DFT results

PBEsol gives Li$_2$SiSe$_2$S (Cmc2$_1$, orthorhombic) an atomic volume of 21.4 Å³ per atom.
PET-MAD-S 1.6 (machine-learned potential) predicts that ScAuSn (P$\bar{6}$2m, hexagonal) has an atomic volume of 21.0 Å³ per atom. As measured, ScAuSn (F-43m) has a volume of 22.04 Å³/atom (diffraction).
HSE06 predicts that Sc$_8$As$_3$PSe$_4$ (R$\bar{3}$m, rhombohedral) has an atomic volume of 20.1 Å³ per atom.
PBEsol gives B2InP2As (Pmm2) an atomic volume of 16.1 Å³ per atom.
rVV10 predicts that La$_3$ScI$_4$Br$_4$ (Cm, monoclinic) has an atomic volume of 35.8 Å³ per atom.
r2SCAN predicts that CrNi$_2$Rh (P4/mmm, tetragonal) (remark: doubtful) has an atomic volume of 12.0 Å³ per atom.
PBEsol gives CoAuCu4Sn6 (C2/m) an atomic volume of 18.5 Å³ per atom.
MACE-MPA-0 (machine-learned potential) predicts that Cd$_4$ZnO$_5$ (R3m, rhombohedral) has an atomic volume of 16.1 Å³ per atom.
r2SCAN predicts that Ru$_2$Ni$_3$AlSi$_4$ (Cmmm, orthorhombic) has an atomic volume of 11.7 Å³ per atom.
PBEsol gives SrAg2S2 (I4/mmm) (remark: doubtful: it relaxed to a cell whose proportions differ from the given one's by over 8%) an atomic volume of 20.5 Å³ per atom.
HSE06+D3 gives LaOAt (P4/nmm, tetragonal) an atomic volume of 28.2 Å³ per atom.
HSE06 predicts that YCuO$_3$ (Pnma, orthorhombic) has an atomic volume of 11.3 Å³ per atom.
PET-OMat-S (machine-learned potential) gives CrMnRuAs (F$\bar{4}$3m, cubic) an atomic volume of 12.9 Å³ per atom.
MACE-MPA-0 (machine-learned potential) gives Mn$_3$Si$_4$ (I4/mmm, tetragonal) an atomic volume of 11.0 Å³ per atom.
MACE-MPA-0 (machine-learned potential) gives KYSiS$_4$ (P2$_1$, monoclinic) an atomic volume of 25.7 Å³ per atom.
PET-OMat-S (machine-learned potential) predicts that Ca$_3$ZnAl$_3$Sn$_2$ (P$\bar{6}$2m, hexagonal) has an atomic volume of 23.6 Å³ per atom.
PBEsol predicts that Zn$_3$Ta$_2$NbF$_{18}$ (Immm, orthorhombic) has an atomic volume of 15.9 Å³ per atom.
HSE06 predicts that ScNbO$_4$ (Cmcm, orthorhombic) has an atomic volume of 14.3 Å³ per atom.
PBEsol gives Na$_9$Ag$_3$Sb$_4$O$_{16}$ (P2, monoclinic) an atomic volume of 12.9 Å³ per atom.
PBEsol gives Na$_3$Li$_2$SbO$_5$ (Cm, monoclinic) an atomic volume of 12.1 Å³ per atom.
SevenNet-0 (machine-learned potential) gives Ta$_4$Pt$_4$Si$_3$Ge (Pm, monoclinic) an atomic volume of 15.6 Å³ per atom.
PET-OMAD-S (machine-learned potential) predicts that CuHg$_2$BS$_4$ (I$\bar{4}$, tetragonal) has an atomic volume of 18.7 Å³ per atom.
r2SCAN predicts that Ni$_5$O$_8$ (C2/m, monoclinic) (remark: not the ground state) has an atomic volume of 9.3 Å³ per atom.
Stillinger-Weber (force field) gives Cd5HgS3TeSe2 (Cm) an atomic volume of 27.2 Å³ per atom.